Calculated properties

* AuBa(1 0 0) surface [Pnma, no. 62], film 12.4 angstroms in thickness: DFT (r2SCAN) work function 2.04 eV
* Co3Ir4Ru(1 1 0) surface [P4/mmm, no. 123], film 5.6 angstroms in thickness: vdW-DF-cx (remark: doubtful) work function 4.90 eV
* hexagonal RuScSi(10-10) surface, film 11.9 angstroms in thickness: DFT (r2SCAN) density of states within about 0.2 eV of the Fermi energy 0.452 states/eV per atom
* HgEu(1 1 0) surface [Pm-3m, no. 221], film 10.7 angstroms in thickness: DFT (PBEsol) work function 3.03 eV
* Ag3K3SbAs [R3m, no. 160]: hybrid DFT (HSE06) calculated band gap E_g 1.85 eV
* Ag4Au7Pd [P-1, no. 2]: SOGGA density of states within about 0.4 eV of the Fermi energy 0.287 states/eV per atom
* GaCo2Ir(1 1 0) surface [F-43m, no. 216], film 8.2 angstroms in thickness: MACE-MPA-0 (machine-learned potential) surface energy per unit area 1.74 J/m2
* Al4Ag5 [I4/mmm, no. 139]: PET-OMat-S (machine-learned potential) G_Hill 18.09 GPa, Hill Young's modulus E_H 50.87 GPa, single-crystal elastic constant C11 114.0 GPa, single-crystal elastic constant C12 82.89 GPa, single-crystal elastic constant C13 77.90 GPa, single-crystal elastic constant C33 107.7 GPa
* Pd6MgIn [Cmmm]: DFT (LDA) density of states within about 0.4 eV of the Fermi energy 0.775 states/eV per atom
* TiHfGe2O8 [Imm2, no. 44]: DD-RSH-CAM calculated band gap E_g 4.64 eV
* IrMn2Sc3Ge3 [Amm2, no. 38]: TPSS (remark: doubtful: it includes the strain energy of another functional's geometry) ΔH_f -0.72 eV atom⁻¹
* Cu4Sc4PO7 [P-3m1, no. 164], pair in the far arrangement: DFT (r2SCAN) shortest P···P pair distance d_min 4.908 Å
* Au3Cu3Ga [P63/m], (0001) surface, 11.2 Å film: DFT (PBEsol) calculated band gap E_g 0.00 eV
* IrNi2MgO6 [R3, no. 146]: hybrid DFT (HSE06) (remark: doubtful) calculated width of the largest electronic gap close to E_F 0.552 eV, calculated HOMO-LUMO gap 0.552 eV, maximum atom-resolved spin moment 1.585 μ_B
* ilmenite-type ZnSnO3 [R-3], (11-20) surface, 8.0 Å film: rigid-ion Morse (force field) surface energy per unit area 1.80 J/m2
* SnCaO3 [R-3, no. 148], Ti substitutional on Sn, sublattice concentration 1/8: hybrid DFT (HSE06) calculated width of the largest electronic gap close to E_F 4.927 eV, calculated HOMO-LUMO gap 4.927 eV [measured: undoped SnCaO3 (R-3): band gap 4.4 eV (powder, optical absorption)]
* PtNaCsAs2(1 0 0) surface [Cmcm, no. 63], film 6.8 angstroms in thickness: hybrid DFT (HSE06) surface energy per unit area 0.10 J/m2
* InS, freestanding sheet: optB86b-vdW calculated width of the largest electronic gap close to E_F 1.651 eV, calculated HOMO-LUMO gap 1.651 eV
* PdRhSc2(1 1 0) surface [P4/mmm, no. 123], film 9.0 angstroms in thickness: DFT (PBEsol) surface energy per unit area 1.49 J/m2
* Ba2AuSi [R3m]: DFT (r2SCAN) cell length a 4.533 Å, unit-cell edge length c 26.72 Å, ρ_calc 5.235 g/cm3, mean NN distance 3.001 Å, minimum interatomic distance 2.617 Å
* cubic BiAuCa(1 1 0) surface, film 9.7 angstroms in thickness: hybrid DFT (HSE06) (remark: doubtful: it includes the strain energy of another functional's geometry) surface energy per unit area 0.65 J/m2
* body-centered cubic Au(3 1 1) surface, film 12.2 angstroms in thickness: HISS density of states within about 0.2 eV of the Fermi energy 0.222 states/eV per atom
* SrIn2Bi [Pmmn], (100) surface, 9.7 Å film: vdW-DF2 (remark: doubtful: it includes the strain energy of another functional's geometry) surface energy per unit area 0.33 J/m2
* Pt5Co(1 1 0) surface [P4/mmm, no. 123], film 7.7 angstroms in thickness: SOGGA density of states within about 0.2 eV of the Fermi energy 1.357 states/eV per atom, spin polarization near the Fermi level -12.90 %, maximum atom-resolved spin moment 2.051 μ_B